With vdW-DF-cx, we obtain for LaSiAl [P6_3/mmc] (in the unit cell of LaGaAl) (remark: doubtful) a density of states within about 0.2 eV of the Fermi level of 0.302 states/eV per atom.
With vdW-DF3-opt1, we obtain for AuPtIrTi [Pmmm] a density of states within about 0.2 eV of the Fermi level of 0.403 states/eV per atom and a mean Fermi velocity of 2.830 10⁵ m/s.
Calculations on Al [Fm-3m] with PBEsol+D3 yield a density of states within about 0.2 eV of the Fermi level of 0.379 states/eV per atom, a mean Fermi velocity of 14.87 10⁵ m/s, a Drude plasma energy (mean over directions) of 12.40 eV and a resistivity times mean free path, ρλ (mean over directions) of 5.048 10⁻¹⁶ Ω m². In the lab, Al (Fm-3m) shows a plasma energy of 12.5 eV (Drude fit to optical data) and a product of resistivity and mean free path of 7.6 10⁻¹⁶ Ω m² (single crystal, by Fuchs' model, residual resistivity against thickness).
With r2SCAN, we obtain for Sn5Mg [Cmmm] a density of states within about 0.2 eV of the Fermi level of 0.454 states/eV per atom.
With PBEsol, we obtain for Ti2BaN3 [Immm] a density of states within about 0.2 eV of the Fermi level of 0.360 states/eV per atom, a shear modulus (Hill average) of 88.94 GPa, a Young's modulus (Hill average) of 228.1 GPa, a Drude plasma energy (mean over directions) of 3.198 eV, a resistivity times mean free path, ρλ (mean over directions) of 18.89 10⁻¹⁶ Ω m² and a Poisson's ratio (Hill average) of 0.282.
Calculations on In2RhZn [P4/mmm] with PBEsol yield a density of states within about 0.2 eV of the Fermi level of 0.347 states/eV per atom, a mean Fermi velocity of 6.734 10⁵ m/s, an elastic constant C11 of 138.6 GPa, an elastic constant C12 of 78.76 GPa, an elastic constant C13 of 106.0 GPa and an elastic constant C33 of 146.3 GPa.
With LDA, we obtain for AlW [Pmma] (in the unit cell of WIr) a density of states within about 0.2 eV of the Fermi level of 0.511 states/eV per atom and a mean Fermi velocity of 5.817 10⁵ m/s.
Calculations on NbZrCN [R3m] with PBEsol yield a density of states within about 0.2 eV of the Fermi level of 0.333 states/eV per atom and a mean Fermi velocity of 6.683 10⁵ m/s.